Simulation summary

crystal, space group, experiment, method, remark, V/N [Å³/atom]
InGa3P3Sb, Pm, -, MACE-MPA-0+D3(BJ) (machine-learned potential), -, 23.7
Ag3In, Pmmn, Ag3In (Pm-3m): volume 17.79 Å³/atom (diffraction), r2SCAN, -, 18.4
Ni2B, Fm-3m, Ni2B (I4/mcm): volume 8.82 Å³/atom (diffraction), PBEsol, -, 9.2
tetragonal Sc4HfPd5, P4/mmm, -, r2SCAN, -, 18.0
tetragonal NiAu4, I4/m, -, MACE-MPA-0 (machine-learned potential), -, 16.6
tetragonal Cs2BaCdAs2, P-4m2, -, PBEsol, -, 36.4
tetragonal YNpH4, P4/mmm, -, HSE06, "doubtful: the cells may be in different spin or electronic states, so their differences needn't come from the stated change", 11.7
TaNbW2Ru4Co8, I4mm, -, r2SCAN, -, 12.5
CsTlK2S2, Pmn21, -, SCAN, -, 32.3
monoclinic BaSr4SnS6, C2/m, -, PBEsol, -, 27.2
Y6AlTe2, P-62m, -, r2SCAN, -, 28.3
rhombohedral Cd4ZnSe2Te3, R3m, -, r2SCAN, -, 31.3
rhombohedral CoCu4, R-3m, -, MEAM (force field), -, 11.7
tetragonal Mg4Hf3ZrNi8, I4/mmm, -, PBEsol, -, 14.6
tetragonal KMoPO5Cl, P4/nmm, -, HSE06, -, 17.2
tetragonal Cu2Ag4ZnO8, I4/mmm, -, MACE-MPA-0 (machine-learned potential), -, 14.9
orthorhombic Mg2Mn2Te3Se, Fmm2, -, PBEsol, not the ground state, 30.0
orthorhombic LaSnO2Br, Fmm2, -, PBEsol, -, 19.2
orthorhombic NbPtAu, Cmcm, -, SevenNet-l3i5 (machine-learned potential), -, 17.0
rhombohedral CuAu3InSb, R3m, -, r2SCAN, -, 19.3
monoclinic BaSrSH2, C2/m, -, PBEsol, -, 22.6
orthorhombic Pt2Cu, Pnma, -, PET-OMAD-S (machine-learned potential), -, 14.0
Cs4KRb3Cd8Sb4As4, P1, -, HSE06, -, 33.6
hexagonal Zr3RhCo2Ga3, P-62m, -, r2SCAN, -, 15.9